Computed values

La4BiSe3 (R-3m) by r2SCAN → bulk modulus K 66 GPa
hexagonal WC (P-6m2) by r2SCAN → rms Fermi velocity 5.42 10⁵ m/s, intraband plasma frequency for a-axis polarisation 3.16 eV, plasma frequency ωp along b 3.16 eV, plasma frequency along the c axis 3.15 eV
tetragonal Ru2Si3 (P-4c2) by r2SCAN → D_calc 6.92 g/cm^3, E_hull (compound itself excluded from the hull) 27 meV per atom, cohesive energy of the solid 5.92 eV per atom; vs lab value: density 6.96 g/cm³ (tetragonal, 300 K)
monoclinic Cd3TeO6 by r2SCAN → D_calc 7.42 g/cm^3, E_hull (compound itself excluded from the hull) 10 meV per atom, cohesive energy of the solid 3.56 eV per atom
YBO3 (Cmcm), (310) surface by r2SCAN → surface energy γ 0.9 J/m2
CaFeO2 (P-421m) by r2SCAN → volume 12 Å3/atom; vs lab value: CaFeO2 (P4/mmm): volume 12.69 Å³/atom (diffraction)
ScO2 (C2/m) by r2SCAN → lattice contribution to the thermal conductivity at room temperature, maximized over direction (Boltzmann equation, r2SCAN functional) 26.30 W/mK
Na2BeSiO4 (P21/c), temperature: 300, mass of: Si, mass: 121.0 by Boltzmann equation in r²SCAN, with Si's mass set to 121 → r2SCAN Boltzmann-transport lattice thermal conductivity κ_lat at room temperature, averaged over x, y and z, with the mass of one element artificially changed 3.89 W/mK, lattice thermal conductivity along the most conductive direction at room temperature (BTE, r2SCAN, atomic mass of one element changed) 4.26 W/mK, κ_lat along the lowest-conductivity axis (T = 300 K, BTE, r²SCAN, mass of one atomic species changed) 3.53 W/mK, lattice thermal conductivity anisotropy κ_max/κ_min at room temperature with one element's mass changed (BTE, r2SCAN) 1.21, r2SCAN BTE isotope-pure κph at room temperature, averaged over directions, with one element assigned a different mass 3.89 W/mK, mean relative phonon linewidth at room temperature (BTE, r2SCAN, one element's mass changed) 2.32 %
Al2S3 (R-3c) by Boltzmann equation in r²SCAN → wave-like tunneling fraction of the lattice thermal conductivity at room temperature from the Boltzmann transport equation with r2SCAN 4.64 %, max/min LTC anisotropy at room temperature (DFT-r2SCAN + BTE) 1.37, r2SCAN BTE phonon thermal conductivity κph in the direction of poorest heat conduction at room temperature 9.38 W/mK, average relative linewidth ⟨Γ/ω⟩ at room temperature from the r2SCAN phonon Boltzmann equation 1.16 %, directionally averaged lattice thermal conductivity κL at room temperature from the r2SCAN phonon BTE 10.52 W/mK
LaMn2Ni3 (P6/mmm), (20-21) facet by r2SCAN → vacuum work function 3.5 eV
BaSr2Y6O12 (P-6) by HSE06 → calculated minimum direct band gap 4.43 eV
Zn2GeSe4 (I-42m) by a fit to the RPA's screening (on r²SCAN's bands) → inverse screening length 1.21 Å⁻¹
AgHg2AlTe4 (I-42m) by strained cells' levels (r²SCAN, without spin-orbit coupling) → electron DP constant 5.7 eV
wurtzite-stannite Cu2MgSiSe4 by HSEsol → magnetic moment 0.0 μ_B/atom
orthorhombic BaSi2 (Pnma) by HSE06 → phonon thermal conductivity along a at room temperature from the BTE with HSE06 force constants 1.17 W/mK, HSE06 phonon thermal conductivity in the b direction at room temperature from Boltzmann transport theory 1.48 W/mK, lattice thermal conductivity along the c axis at room temperature (BTE, HSE06) 1.32 W/mK, mean free path above which phonons carry half of the heat at room temperature (Boltzmann transport, HSE06) 31.4 nm, HSE06-BTE average κ_lat at room temperature with no isotope scattering 1.33 W/mK, fractional four-phonon scattering rate Γ4/Γ_tot of heat-carrying phonons at room temperature from the HSE06 Boltzmann transport equation (BTE) 5.6 %; vs lab value: thermal conductivity 1.55 W/(m K) (293 K)
Th4C3 (R-3m) by r²SCAN+D4 → D_calc 10.48 g/cm^3, E_hull (compound itself excluded from the hull) 16 meV per atom, total density of states (TDOS) at EF 0.52 per eV per atom
GaAlSb2 (P-4m2) by HSE06 → magnetic moment 0.0 μ_B/atom
Sc2AsS (I41/amd) by r2SCAN → modulus of rigidity (G) 66 GPa, Young's modulus E 161 GPa
chalcopyrite MgSiP2 (I-42d) by AMSET (on r²SCAN's bands) → μn (photodiode) 406.9 cm²/(V s), photodiode hole mobility μh 208.7 cm²/(V s)
fcc Ni by r²SCAN, for the best-conducting or the mean polarisation → energy of the first plasmon for the polarisation of highest conductivity or averaged over polarisations 5.12 eV
Zr3Co3Tl (Cmcm) by r2SCAN → E_form -0.1 eV per atom
CoGa (P21), (001) surface by r2SCAN → surface energy γ 1.6 J/m2
Nb2VC3 (C2/m) by r2SCAN → E_form -0.6 eV per atom
brownmillerite Sr2ScGaO5 by r²SCAN with independent particles and HSE06's gap → Abbe number Vd 40.1